Compound, Symmetry, Case, Method, Remark, Result, experimental value
Sr2CN2O, "R-3m, #166", -, DFT (r2SCAN), -, conduction-band effective mass 0.77 m_e, -
ordered MgS0.2Se0.8, "I4/mmm, #139", "(001) in-plane biaxial strain of +1.5%, no out-of-plane cell relaxation", GW (G0W0@r²SCAN), -, computed energy band gap 3.25 eV, -
Sc2Mn2Ni3Rh, Fmmm, -, SevenNet-l3i5 (machine-learned potential), -, lowest q = 0 optical phonon frequency ν_opt (minus sign if imaginary) -93.18 1/cm, -
TiV2C2N, C2, -, hybrid DFT (HSE06), -, average volume per atom 8.9 Å^3/atom, -
SrB2O4, Cccm, on the lattice of CaB2O4, DFT (r2SCAN), -, nearest-neighbor distance averaged over all atoms 1.600 Å; mean Sr-site bond distance (CN = 8) 2.470 Å, -
WV2HfO10, "P4, #75", -, PET-OMat-S (machine-learned potential), -, average volume per atom 14.0 Å^3/atom, -
BiLa2O2, "I4/mmm, #139", biaxially strained by +0.8% in the (001) plane, DFT (r2SCAN), -, average volume per atom 23.9 Å^3/atom, -
ordered Ga0.8Al0.2N, "I-4m2, #119", in the In4AlN5 lattice, DFT-PBEsol, without LO-TO splitting, maximum zone-center phonon frequency (no LO-TO splitting) 564 1/cm, -
beta-Si3N4, P63/m, at 6 GPa, DFT (r2SCAN), -, relative change in volume ΔV/V0 -2.236 %, -
VSc3O4Br4, "Fmm2, #42", -, LDA (VWN), -, largest local spin magnetic moment μ_spin 1.621 μ_B, -
zircon-type yttrium(III) phosphate, -, -, HSE03, -, computed energy band gap 7.54 eV, "optical gap = 8.55 eV (powder, 7 K, exciton peak in VUV luminescence excitation spectrum)"
marcasite-type ruthenium diarsenide, "Pnnm, #58", +1% uniaxial deformation along [001], DFT (r2SCAN), without LO-TO splitting, maximum zone-center phonon frequency (no LO-TO splitting) 302 1/cm, -
Hg4CdMgTe6, "P3m1, #156", -, MS0, doubtful: it includes the strain energy of another functional's geometry, ΔHf -0.40 eV atom⁻¹, -
TaTi2InB, P4/mmm, -, r²SCAN+SOC, -, computed energy band gap 0.00 eV, -
Sn2ZrSe4Te2, "P3m1, #156", biaxially strained by -0.75% in the (0001) plane, DFT (LDA), -, average volume per atom 26.0 Å^3/atom, -
SnHfO4, "I-4m2, #119", -, DD-PBE0, -, computed energy band gap 5.73 eV, -
CdNaKTe2, "I-4m2, #119", -, DFT (LDA), -, ΔHf -0.74 eV atom⁻¹, -
Sn2PbSi5, Cmm2, -, SCAN, -, density of states within about 0.2 eV of the Fermi energy 0.040 states/eV per atom, -
Y3O, "R-3c, #167", -, DFT (r2SCAN), -, lattice constant a 6.198 Å; cell length c 16.83 Å; ρ 5.031 g/cm³; nearest-neighbor distance averaged over all atoms 2.449 Å, -
Rh5Ta3, "Cmmm, #65", -, TM, -, average volume per atom 15.1 Å^3/atom, -
In2GaAl2P5, I-4m2, +0.75% shear strain between [110] and [001], MACE-MPA-0 (machine-learned potential), -, strain energy 0.203 meV/atom; shear component of the stress tensor 0.377 GPa, -
ordered Rb3TeSe0.5S0.5, "P3, #143", -, r²SCAN+SOC, -, average volume per atom 41.7 Å^3/atom, -
zinc-blende beryllium selenide, "F-43m, #216", +3% [001]/[110] shear strain, DFT-PBEsol, -, strain energy 3.170 meV/atom; shear component of the stress tensor 1.992 GPa, -
La3AlO, Pm-3m, -, DFT (r2SCAN), -, νH 0.254; aggregate compressional wave velocity VP 4.595 km s⁻¹; vt (polycrystal) 2.639 km s⁻¹; θD from the mean sound velocity 296.3 K, -
Pt8Co, "I4/mmm, #139", external pressure of 15 GPa, DFT (LDA), -, magnetic moment 0.40 μ_B/atom, -
Fr2CuAgTiTe4, C222, -, mBEEF, -, conduction-band effective mass 1.13 m_e, -
PtFeSrP2, "I-4m2, #119", -, MACE-MPA-0 (machine-learned potential), without LO-TO splitting, maximum zone-center phonon frequency (no LO-TO splitting) 285 1/cm, -
V5TaIr2, P-4m2, -, DFT-PBEsol, -, average volume per atom 13.9 Å^3/atom, -
SrRb2O2, "P-3m1, #164", -, DFT-PBEsol, -, computed energy band gap 0.23 eV, -
In2Se, P-3m1, -, HSEsol+SOC, -, density of states within about 0.2 eV of the Fermi energy 0.279 states/eV per atom; mean magnitude of the group velocity on the Fermi surface 7.097 10⁵ m/s, -
CoZn3N, "P4/mmm, #123", +1% uniaxial deformation along [001], DFT-PBEsol, -, lowest q = 0 optical phonon frequency ν_opt (minus sign if imaginary) -129.4 1/cm, -
IrCoCuAl, F-43m, -, DFT (r2SCAN), -, magnetic moment 0.36 μ_B/atom, -